CuRh2O6 [P42/mnm] was studied in r2SCAN+U, where its average volume per atom equals 10 Å³/atom.
Within r2SCAN+U, Fr2PuO3 [Cmc21] is found to have an average volume per atom of 25 Å³/atom.
Within r2SCAN meta-GGA, NiMn2Se4 [Fd-3m] is found to have an average volume per atom of 20 Å³/atom.
NbNi2B2 [I4/mmm] was studied in r2SCAN meta-GGA, where its average volume per atom equals 10 Å³/atom.
Within r2SCAN meta-GGA, Na2Li2PbO4 [C2/m] is found to have an average volume per atom of 13 Å³/atom.
Within r2SCAN meta-GGA, Sr2ScPt4Al3 [P-4m2] is found to have an average volume per atom of 21 Å³/atom.
Within r2SCAN meta-GGA, YPt3As [I4mm] is found to have an average volume per atom of 18 Å³/atom.
Li6Mn5Fe(BO3)6 [Pm] was studied in r2SCAN+U, where its average volume per atom equals 10 Å³/atom.
La8InAl7O24 [Pm-3m] was studied in r2SCAN meta-GGA, where its average volume per atom equals 11 Å³/atom.
Within r2SCAN meta-GGA, Ba2Ag4Sn3Ge [P-4m2] is found to have an average volume per atom of 26 Å³/atom.
NaCoAsCl6 [P312] was studied in r2SCAN+U, where its average volume per atom equals 24 Å³/atom.
C12H17Cl3N2Pd [P-1] was studied in r2SCAN+rVV10, where its average volume per atom equals 10 Å³/atom.
Ti3Pt2Ga [P4/mmm] was studied in r2SCAN meta-GGA, where its average volume per atom equals 16 Å³/atom.
C12H12CdCl2N4 [P-1] was studied in r2SCAN+rVV10, where its average volume per atom equals 10 Å³/atom.
Ag5Sc2F12 [C2/m] was studied in r2SCAN meta-GGA, where its average volume per atom equals 14 Å³/atom.
Cr3Ti2O12 [Pbcn] was studied in r2SCAN+U, where its average volume per atom equals 15 Å³/atom.
VMo2Mn5B2 [P4/mbm] was studied in r2SCAN meta-GGA, where its average volume per atom equals 11 Å³/atom.
Experimentally, BaAl2Si2 (Pnma) has a volume of 23.17 Å³/atom (90 K, diffraction). Within r2SCAN meta-GGA, BaAl2Si2 [I4/mmm] is found to have an average volume per atom of 23 Å³/atom.
Na2Ag2Br5 [Ima2] was studied in r2SCAN+rVV10, where its average volume per atom equals 28 Å³/atom.
TlAlGeO4 [P31c] was studied in r2SCAN meta-GGA, where its average volume per atom equals 16 Å³/atom.
Within r2SCAN+U, LiSrTiF6 [Cc] is found to have an average volume per atom of 14 Å³/atom.
Cs2CuBrCl3 [I4mm] was studied in r2SCAN+U+rVV10, where its average volume per atom equals 31 Å³/atom.
ScNiZnAl [F-43m] was studied in r2SCAN meta-GGA, where its average volume per atom equals 15 Å³/atom.
Within r2SCAN meta-GGA, BaSr4Mg5 [P4/mmm] is found to have an average volume per atom of 38 Å³/atom.